Simulation summary

We ran HSE06 on chalcopyrite CuGaS$_{2}$ (remark: of the electrons alone, at long wavelengths) and found that its refractive index is 2.52 and its birefringence is 0.00113. Experimentally, it has a refractive index of 2.67 (chalcopyrite) and a size of the birefringence of 0.0057 (ne < no).
We ran PBE+D3 on Al3 H3 Mn2 O14 Si3 in P2$_{1}$/m, monoclinic (remark: D3 may have made this false) and found that its elastic constant C33 is 268 GPa, its elastic constant C44 is 59.8 GPa and its elastic constant C66 is 86.4 GPa.
We ran optB86b-vdW on Rh1 Si1 in P2$_{1}$/c, monoclinic and found that its formation energy is -0.78 eV/atom. As measured, Rh1 Si1 (P213) has a formation enthalpy of -122.17 kJ/mol, or -0.63312 eV/atom.
We ran revPBE+D3 on corundum-type Mg4Ta2O9 in P-3c1 (remark: without LO-TO splitting) and found that its highest zone-center phonon is 803 cm-1. When Mg4Ta2O9 (P-3c1) is measured, the highest zone-centre phonon is 823 cm⁻¹ (powder, 84 K, Raman scattering).
When B2 Fe2 O5 in P$\bar{1}$, triclinic is calculated with MS2, the volume is 10.0 Å³/atom.
We ran RPBE on spinel ZnCr$_{2}$S$_{4}$ (remark: in its own antiferromagnetic order) and found that its magnetic moment is 0.00 μB/atom. In experiments on ZnCr2S4 (Fd-3m), the saturation moment per atom is 0.8571 μB (single crystal, in a saturating field, 1.5 K, pulsed-field magnetisation).
We ran G₀W₀@PBE on rhombohedral B$_{4}$C (geometry: r2SCAN) and found that its theoretical band gap is 2.54 eV. As measured, B4C (R-3m) has a band gap of 2.1 eV (rhombohedral, 298 K, listed as direct).
When Ag7 P3 Pb1 S12 in P2$_{1}$/c, monoclinic is calculated with LAK (remark: it relaxed far from the starting structure), the theoretical band gap is 2.39 eV. Measurements on Ag7 P3 Pb1 S12 (monoclinic) find a band gap of 2.09 eV.
When kagome-staircase Ni$_{3}$V$_{2}$O$_{8}$ is calculated with AM05, the spin moment of Ni is 1.42 μB. As measured, it has an ordered moment of 2.28 μB (single crystal, for Ni, 0.1 K, single-crystal neutron diffraction).
When BaMnO3 in P63mc is calculated with PBE, the lattice constant a is 5.757 Å and the lattice constant c is 4.830 Å. As measured, it has a = 5.7, c = 4.816 Å (powder X-ray diffraction).
When alpha-WC is calculated with SCAN, the lattice constant a is 2.898 Å and the lattice constant c is 2.826 Å. Experimentally, it has a = 2.906, c = 2.839 Å (α, hexagonal).
We ran r2SCAN on B2 C1 Ni2 Tm1 in I4/mmm, tetragonal and found that its longitudinal speed of sound is 6.10 km/s, its transverse speed of sound is 3.14 km/s and its Debye temperature is 473 K. Experimentally, B2 C1 Ni2 Tm1 (phase not stated) has a Debye temperature of 320 K (1.5 to 400 K, calorimetric, specific heat).
When monoclinic Ga$_{2}$S$_{3}$ in Cc, monoclinic is calculated with rev-vdW-DF2, the formation energy is -0.70 eV/atom. When Ga2S3 (Cc) is measured, the formation enthalpy is -122.8 kcal/mol (298 K).
We ran BEEF-vdW on GaNb4S8 in F-43m and found that its spin moment of Nb is 0.00 μB.
When L12 LiAl$_{3}$ is calculated with RPBE, the lattice constant a is 4.056 Å. Measurements on it find a = 4.01 Å (δ' (L12)).
When Li1 Mg1 O4 P1 in Pnma, orthorhombic is calculated with PBE0, the formation energy is -2.67 eV/atom.
We ran optB86b-vdW on I5 Nb1 in P$\bar{1}$, triclinic and found that its volume is 37.8 Å³/atom. Measurements on I5 Nb1 (P-1) find a volume of 37.95 Å³/atom (diffraction).
We ran LDA on antifluorite Rb$_{2}$S in Fm$\bar{3}$m, cubic and found that its lattice constant a is 7.523 Å. Experimentally, it has a = 7.66 Å (CaF2 type).
We ran r2SCAN+rVV10 on Fe1 Nd1 O3 in Pnma, orthorhombic (remark: in its own antiferromagnetic order; 4f moments left out) and found that its magnetic moment is 0.00 μB/atom.
When scacchite (MnCl$_{2}$) is calculated with PBE0, the formation energy is -1.64 eV/atom. Experimentally, it has a formation enthalpy of -481.3 kJ/mol, or -1.663 eV/atom (298 K).
When rocksalt NiO is calculated with revTPSS (remark: without LO-TO splitting), the highest zone-center phonon is 389 cm-1. When it is measured, the highest zone-centre phonon is 399 cm⁻¹ (at room temperature, by infrared reflectivity, on a single crystal).
When A15 Nb$_{3}$Sn in Pm$\bar{3}$n, cubic is calculated with PBE+D3, the elastic constant C33 is 241 GPa, the elastic constant C44 is 34.3 GPa and the elastic constant C66 is 34.3 GPa. In the lab, it shows a C44 of 39.6 GPa (single crystal, 300 K, 24.5 at.% Sn, ultrasonic).
When chalcopyrite CuGaTe2 in I-42d is calculated with LDA, the formation energy is -0.23 eV/atom. In experiments on it, the formation enthalpy is -168.2 kJ/mol, or -0.4358 eV/atom.
When B6 Na3 O13 V1 in P2$_{1}$2$_{1}$2$_{1}$, orthorhombic (geometry: r2SCAN) is calculated with CAM-B3LYP, the theoretical least direct gap is 8.44 eV.
When F1 K1 in Fm$\bar{3}$m, cubic is calculated with r2SCANh (remark: without LO-TO splitting), the highest zone-center phonon is 195 cm-1. In experiments on F1 K1 (Fm-3m), the highest zone-centre phonon is 185.8 cm⁻¹.
When Tl4CdI6 in P4/mnc is calculated with r2SCAN, corrected for spin-orbit coupling, the formation energy is -0.69 eV/atom.
We ran r2SCANh on antifluorite K$_{2}$Se (lattice parameters and atomic positions from r2SCAN+rVV10) and found that its theoretical least direct gap is 3.26 eV.
When α-Fe$_{2}$O$_{3}$ is calculated with r2SCANh, the elastic constant C33 is 330 GPa, the elastic constant C44 is 89.3 GPa and the elastic constant C66 is 97.9 GPa. Experimentally, it has a C33 of 299.2 GPa (single crystal, 298 K, ultrasonic), a C44 of 85.3 GPa and a C66 of 93.5 GPa (hematite, single crystal).
When chalcopyrite CdSiAs2 in I-42d is calculated with r2SCAN-L, the formation energy is -0.16 eV/atom. Experiment gives it a formation enthalpy of -74.5 kJ/mol, or -0.193 eV/atom.
We ran PBEsol on Bi1 Eu1 O9 W2 in Pnma, orthorhombic and found that its volume is 14.0 Å³/atom. In the lab, it shows a volume of 13.99 Å³/atom (293 K, diffraction).
We ran HSE06, changed by as much as spin-orbit coupling changes the semilocal one on weissbergite (TlSbS$_{2}$) in P$\bar{1}$, triclinic (lattice parameters and atomic positions from r2SCAN+rVV10) and found that its theoretical band gap is 1.83 eV. When it is measured, the band gap is 1.54 eV (300 K, indirect, electroabsorption).
When Au1 Cl4 Rb1 in C2/c, monoclinic is calculated with PBE, the formation energy is -0.99 eV/atom. As measured, it has a formation enthalpy of -614 kJ/mol (isoperibol solution calorimetry).